DFT results

At the PBEsol level, a (10-11)-oriented AlB2-type yttrium diboride surface (11.4 Å film) shows a surface energy per unit area of 1.9 J m⁻². According to HSE06, Sr3GeO (Imma) has a cell volume per atom of 26 Å^3/atom. In experiments on Sr3GeO (Pnma), the volume is 25.73 Å³/atom (diffraction).